DFT results

formula & symmetry & theory & remark & result & experimental value \\
\hline
tetragonal Cs$_{2}$HgO$_{2}$ (001)/cubic PbS (100) interface & - & r2SCAN+rVV10 & - & ideal work of separation (W$_{sep}$) 0.313 J m⁻²; shortest interfacial contact distance 3.52 Å; interface dipole -0.955 eV & - \\
orthorhombic Mo$_{2}$C (010)/tetragonal ZnF$_{2}$ (100) interface & - & r2SCAN+rVV10 & - & shortest interfacial contact distance 1.99 Å; interface dipole -1.51 eV & - \\
orthorhombic CaTi$_{2}$O$_{4}$ (001)/cubic BAs (100) interface & - & r2SCAN+rVV10 & this method failed a lab check: work of separation & ideal work of separation (W$_{sep}$) 1.80 J m⁻² & - \\
In$_{0.375}$Ga$_{0.625}$As$_{0.8125}$Sb$_{0.1875}$/In$_{0.125}$Al$_{0.5625}$Ga$_{0.3125}$As$_{0.375}$Sb$_{0.625}$ heterostructure, coherently strained to (001)-oriented InP & - & HSE06 with spin–orbit coupling & - & band offset CBM(In$_{0.125}$Al$_{0.5625}$Ga$_{0.3125}$As$_{0.375}$Sb$_{0.625}$) − CBM(In$_{0.375}$Ga$_{0.625}$As$_{0.8125}$Sb$_{0.1875}$) 0.929 eV; band offset VBM(In$_{0.375}$Ga$_{0.625}$As$_{0.8125}$Sb$_{0.1875}$) − VBM(In$_{0.125}$Al$_{0.5625}$Ga$_{0.3125}$As$_{0.375}$Sb$_{0.625}$) -0.140 eV; calculated bandgap of In$_{0.375}$Ga$_{0.625}$As$_{0.8125}$Sb$_{0.1875}$ 0.505 eV; calculated bandgap of In$_{0.125}$Al$_{0.5625}$Ga$_{0.3125}$As$_{0.375}$Sb$_{0.625}$ 1.29 eV & - \\
orthorhombic RuSb$_{2}$ (010)/orthorhombic As$_{2}$SO$_{6}$ (001) & - & r2SCAN+rVV10 with HSE06 band edges & - & band offset VBM(RuSb$_{2}$) − VBM(As$_{2}$SO$_{6}$) 2.47 eV; band offset CBM(RuSb$_{2}$) − CBM(As$_{2}$SO$_{6}$) -2.73 eV & - \\
rhombohedral potassium protactinium nitride KPaN$_{2}$ & R$\bar{3}$m, #166 & HSE & - & calculated minimum direct energy gap 3.65 eV & - \\
orthorhombic Mg$_{2}$Zn$_{2}$InNS$_{4}$ & Pca2$_{1}$, #29 & r²SCAN & - & average volume per atom 19.7 Å^3/atom & - \\
orthorhombic Pd$_{7}$Se$_{4}$ (100)/cubic ZnS (100) interface & - & r2SCAN+rVV10 & this method failed a lab check: work of separation & ideal work of separation (W$_{sep}$) 1.24 J m⁻² & - \\
P42/mnm RuO2(110) on F-43m CuI(110) & - & r2SCAN+rVV10 & this method failed a lab check: work of separation & ideal work of separation (W$_{sep}$) 0.540 J m⁻² & - \\
Fm-3m SrSe(100) on Pm-3m SrTiO3(100) & - & r2SCAN+rVV10 with HSE06 band edges & - & band offset VBM(SrSe) − VBM(SrTiO$_{3}$) 2.19 eV; band offset CBM(SrSe) − CBM(SrTiO$_{3}$) 1.79 eV & - \\
Be3Ga8GeSi2B2As16 & P-4 & G0W0 with spin-orbit coupling & - & calculated electronic band gap 1.43 eV & - \\
hexagonal Ru (10$\bar{1}$0)/cubic Mg$_{3}$NF$_{3}$ (100) interface & - & r2SCAN+rVV10 & this method failed a lab check: work of separation & ideal work of separation (W$_{sep}$) 1.92 J m⁻² & - \\
hexagonal TiB$_{2}$ (0001)/orthorhombic BiTi$_{8}$O$_{7}$ (010) interface & - & r2SCAN+rVV10 & - & ideal work of separation (W$_{sep}$) 3.68 J m⁻²; shortest interfacial contact distance 2.30 Å; Φ(TiB$_{2}$) − Φ(BiTi$_{8}$O$_{7}$) 3.10 eV & - \\
rock-salt ZrN & - & r²SCAN & - & average volume per atom 12.1 Å^3/atom & volume = 11.99 Å³/atom (diffraction) \\
Pm-3m CuAu3(110) on Fm-3m CaO(100) & - & r2SCAN+rVV10 with HSE06 band edges & this method failed a lab check: a barrier's change between two metals on one substrate & Φ$_{Bn}$ 2.60 eV; Φ$_{Bp}$ 2.71 eV & - \\
hexagonal Hf (10$\bar{1}$0)/cubic BN (100) interface, lattice match 2 & - & r2SCAN+rVV10 & - & shortest interfacial contact distance 1.95 Å & - \\